Calculated properties

crystal; space group; experimental value; functional; remark; average volume per atom [Å3/atom]
AgF2; No. 60; AgF2 (Pbca): volume = 13.80 Å³/atom (diffraction); PET-MAD-S 1.6 (machine-learned potential); -; 13.5
FeCoSn4; No. 97; -; DFT (r2SCAN); doubtful; 19.1